Compound, Symmetry, System, Functional, Remark, Volume per atom [A^3/atom], experiment
Sb2I2F11, "C2, No. 5", -, r²SCAN+D3(BJ), doubtful, 17.2, -
MgAuGa, I-4m2, -, PET-MAD-S 1.6 (machine-learned potential), -, 21.0, "MgAuGa (P-62m): volume 17.62 Å³/atom (296 K, diffraction)"
δ2-MoN, -, pressure: 5 GPa, PET-OMat-S (machine-learned potential), -, 9.9, MoN (P63mc) at ambient pressure: volume 10.01 Å³/atom (diffraction)
Ti3GeO8, Cm, -1.5% biaxial strain in the (100) plane, DFT (PBEsol), -, 11.1, -
NbC, "P63/mmc, No. 194", -, CHGNet 0.3.0 (machine-learned potential), -, 13.5, NbC (Fm-3m): volume 11.16 Å³/atom (diffraction)
ordered Ba0.5Sr0.5TiO3, "I4mm, No. 107", biaxially strained by +1% in the (100) plane, DFT (PBEsol), -, 12.5, -
ordered In0.75Ga0.25S, "I422, No. 97", pressure: 0.5 GPa, PET-OMat-S (machine-learned potential), -, 24.6, -
SnGe6Pb, Pm, -, GFN1-xTB (tight binding), -, 27.2, -
ordered Mg0.5Zn0.5O, "Cm, No. 8", pressure: 3 GPa, DFT (PBEsol), -, 11.6, -
TiWO5, "Amm2, No. 38", biaxially strained by -3.6% in the (001) plane, PET-OMat-S (machine-learned potential), -, 12.9, -
SnSiSe4, F-43m, -, revPBE, -, 68.9, -
LaPd2Ga3, P6/mmm, -1.2% biaxial strain in the (10-10) plane, DFT (PBEsol), -, 17.7, unstrained LaPd2Ga3 (P6/mmm): volume 18.29 Å³/atom (diffraction)
ordered W0.5Mo0.5Se2, "Pmmn, No. 59", -1% strain applied along the [010] axis, MACE-MPA-0+D3(BJ) (machine-learned potential), -, 20.4, -
CsCl-type NiZr, -, -, DFT (PBEsol), -, 15.9, NiZr (Cmcm): volume 16.65 Å³/atom (diffraction)
ordered Hg0.5Zn0.5S, "P63mc, No. 186", -, Stillinger-Weber (force field), -, 22.3, -
Y3Sc4N7, "C2/m, No. 12", "C2/m-ordered, unlike-pair fraction 48%", r2SCAN meta-GGA, -, 12.9, -
AgAlGe, "F-43m, No. 216", -, r2SCAN meta-GGA, -, 19.4, -
TaNbC, "P3m1, No. 156", -3% strain applied along the [0001] axis, DFT (PBE), -, 13.8, -
SnPbSeTe, P4/mmm, +1.5% uniaxial strain along [001], rev-vdW-DF2, -, 32.6, -
CoPd3GeSi3, "Pm, No. 6", -, PET-MAD-S 1.6 (machine-learned potential), -, 14.2, -
Si7C6Ge, R3m, -, GFN1-xTB (tight binding), -, 13.1, -
Zr2SnPtS8, C2/c, -, GFN1-xTB (tight binding), -, 20.3, -
ordered Hf0.5Ti0.5C, "P4/mmm, No. 123", -, r2SCAN meta-GGA, -, 11.5, -
YCu2InO4, "C2/m, No. 12", -, MACE-MPA-0 (machine-learned potential), -, 15.2, -